Computed values

We ran r2SCAN on Cl3CsOs in P6_3/mmc and found that its calculated smallest valence-to-conduction band separation at the same k-point is 1.32 eV.
When rhombohedral lanthanum nickel manganite is calculated with r2SCAN+U, the volume is 11.6 Å3/atom.
We ran r2SCAN+rVV10 on Mg4Rh2SnZn in P-4m2 and found that its calculated band gap Eg is 0.00 eV.
We ran r2SCAN on fluorite-type PtSn2 in Fm-3m and found that its r2SCAN electron-phonon resistivity at room temperature in the lowest-resistivity direction is 11.71 micro-ohm cm, its resistivity anisotropy ρ_max/ρ_min (r2SCAN) is 1, its r2SCAN electron-phonon resistivity at 77 K in the Ziman approximation is 2.45 micro-ohm cm, its temperature coefficient of the phonon-limited resistivity at room temperature in r2SCAN is 0.34 % per K, its Drude mean free time of electrons at room temperature from the r2SCAN functional is 12.0 fs and its r2SCAN plasma frequency is 5.90 eV.
When LaSbSr3Te3 in P4/mmm is calculated with HSE06, the calculated smallest valence-to-conduction band separation at the same k-point is 0.51 eV.
We ran r2SCAN on Li2GeF6 (lithium hexafluorogermanate) in P-31m and found that its volume is 9.6 Å3/atom. In the lab, Li2GeF6 (P321) shows a volume of 10.48 Å³/atom (diffraction).
When CsSnF3 (cesium tin fluoride) in R3m is calculated with LDA, the heat of formation is -2.65 eV per atom.
We ran r2SCAN on GaGe2Y4 in I-42d (remark: the magnetic order is undecided) and found that its largest site-resolved magnetic moment is 0.06 μ_B, its magnetic polarization J is 0.03 T, its magnitude of the spin polarization at the Fermi level is 24 % and its energy of the lowest non-ferromagnetic order relative to the ferromagnetic state is 3 meV per magnetic atom.
We ran HSE06 on Cl2FRbSn in Cmcm and found that its calculated smallest valence-to-conduction band separation at the same k-point is 4.84 eV.
When CaBN in Cmcm is calculated with PBEsol, harmonic, the softest optical mode frequency at q = 0 in GGA-PBEsol (negative if unstable) is 156 cm-1, the highest zone-centre vibrational frequency in PBEsol neglecting LO–TO splitting is 1305 cm-1, the minimum phonon wavenumber over wave vectors that double the unit cell (DFT-PBEsol, negative when imaginary) is 95 cm-1, the PBEsol frequency of the most unstable phonon mode (negative, or 0 if no mode is unstable) is 0 cm-1, the PBEsol highest phonon frequency ω_max is 1328 cm-1 and the average phonon frequency (PBEsol) is 437 cm-1.
When CaSbO2I in I4mm is calculated with r2SCAN, the heat of formation is -1.98 eV per atom.
When KScSe2 in R-3m is calculated with evGW0 from r2SCAN, the smallest direct gap from eigenvalue self-consistent GW0 is 4.17 eV.
We ran r2SCAN on BMgN2Na in I-4m2 and found that its mass per unit volume is 2.30 g/cm³, its energy above the lowest-energy combination of other phases is 161 meV atom⁻¹ and its E_coh is 4.50 eV per atom.
We ran r2SCAN on NaGeP in P63mc and found that its DOS effective mass of electrons mde is 1.062 m_0, its electron effective mass in the lightest direction is 0.232 m_0, its electron effective mass in the heaviest direction is 0.588 m_0, its energy of the next band above the CBM at the same k-point, relative to the CBM is 0.92 eV, its DOS effective mass md* for holes is 3.076 m_0 and its mh* along the lightest direction is 0.16 m_0.
When Ti3B2N2 in R-3m is calculated with PBE, the magnetization M is 0.00 μ_B/atom.
We ran r2SCAN on LiCl (lithium chloride) in P4_2/mnm and found that its heat of formation is -2.06 eV per atom. Experiment gives LiCl (Fm-3m) a formation enthalpy of -408.3 kJ/mol (at 298 K).
When Ge2Hf2Pd in I4/mmm is calculated with r2SCAN, the mass per unit volume is 10.76 g/cm³, the energy above the lowest-energy combination of other phases is 534 meV atom⁻¹, the E_coh is 5.21 eV per atom and the DOS at the Fermi level is 0.58 per eV per atom.
We ran PBEsol on IrSnTh in P-62m and found that its magnetization M is 0.00 μ_B/atom.
When CsNbB2O6 in Pmn21 is calculated with r2SCAN, averaged at 300 K, the average effective mass of holes is 2.42 m_0.
When F6Ge3Te in P1 is calculated with r2SCAN+D4, the mass per unit volume is 4.28 g/cm³.
We ran r2SCAN on Li3O6SbTi in C2 and found that its mass per unit volume is 4.21 g/cm³ and its E_coh is 5.00 eV per atom.
When FeLu6Sb2 in P-62m is calculated with PBEsol, the mass per unit volume is 10.44 g/cm³ and the DOS at the Fermi level is 0.89 per eV per atom.
We ran r2SCAN on Li2Te in P-43m and found that its magnetization M is 0.00 μ_B/atom.
When vacancy-ordered double perovskite potassium hexachloropalladate is calculated with HSE06, the calculated smallest valence-to-conduction band separation at the same k-point is 2.27 eV.
When NaNbO2 in P-6m2 is calculated with r2SCAN+rVV10, the volume is 10.8 Å3/atom. Measurements on NaNbO2 (P63/mmc) find a volume of 11.01 Å³/atom (diffraction).
We ran r2SCAN on CaPd2Si2 in I4/mmm and found that its r2SCAN electron-phonon resistivity at room temperature in the lowest-resistivity direction is 15.09 micro-ohm cm, its resistivity anisotropy ρ_max/ρ_min (r2SCAN) is 1.35, its r2SCAN electron-phonon resistivity at 77 K in the Ziman approximation is 2.82 micro-ohm cm, its temperature coefficient of the phonon-limited resistivity at room temperature in r2SCAN is 0.373 % per K, its Drude mean free time of electrons at room temperature from the r2SCAN functional is 9.4 fs and its r2SCAN plasma frequency is 5.33 eV.
When SrThO3 in Pnma is calculated with r2SCAN, the mass per unit volume is 7.19 g/cm³ and the E_coh is 6.88 eV per atom. In the lab, SrThO3 (Pnma) shows a density of 7.07 g/cm³ (orthorhombic perovskite, theoretical density).
When B4CaIr3 in P6_3/m is calculated with r2SCAN+rVV10, the heat of formation is -0.40 eV per atom.
We ran PBEsol on Pd2SrTl2 in I4/mmm (wavelength: 633, thickness: 10) and found that its C* (CIE L*C*h) is 24, its fraction of incident solar radiation absorbed by a flat surface is 36 %, its luminous transmittance T_lum at a film thickness of 10 nm is 48 % and its energy width of the hyperbolic regime is 0.00 eV.
When BiInYb in P4/nmm is calculated with r2SCAN, the volume is 29.1 Å3/atom.
When Cl3H20N3Si4 in P2 is calculated with HSE06, the calculated smallest valence-to-conduction band separation at the same k-point is 3.87 eV.
We ran r2SCAN+rVV10 on Al2CaTe4 in I-4 and found that its dn_avg/dP is 82.91 10⁻³ per GPa, its maximum M2 (longitudinal acoustic mode) is 339.7 10⁻¹⁵ s³/kg and its maximum Brillouin figure of merit n⁷p²/(ρv) is 3793.6 10⁻⁹ m² s/kg.